Compound  Space group  Case  Method  Remark  Atomic volume [Å³/atom]  experimental value
wurtzite beryllium telluride  -  -  DFT (LDA)  -  21.4  -
elemental lithium  Fm-3m  -  DFT-PBEsol  -  20.0  volume 21.35 Å³/atom (diffraction)
HfSiC2  R3m  biaxial ε∥ = +2.4%, (0001) plane  MACE-MPA-0 (machine-learned potential)  -  13.9  -
NaNCO  R3m  -  DFT-PBE  -  14.8  volume 13.93 Å³/atom (diffraction)
Zr4C3N  Pm-3m  -  DFT-PBEsol  -  12.5  -
K2HBr  P4/mmm  -  DFT-PBEsol  -  31.1  -
HfZrC2  I41/amd  -  DFT-r2SCAN  -  12.8  -
Nb2ZrC  P63/mmc  -  DFT-r2SCAN  -  16.4  -
Rb2ClF  P4/mmm  -  DFT-PBE  -  31.8  -
akimotoite (magnesium metasilicate)  R-3  -  DFT-PBEsol  -  8.8  volume 8.75 Å³/atom (diffraction)
silver thioaluminate  P3m1  -  DFT-r2SCAN  -  18.3  volume 18.14 Å³/atom (diffraction)
PbH2  P42/mnm  -  PET-MAD-S 1.6 (machine-learned potential)  doubtful: it relaxed to a cell whose proportions differ from the given one's by over 8%  16.3  -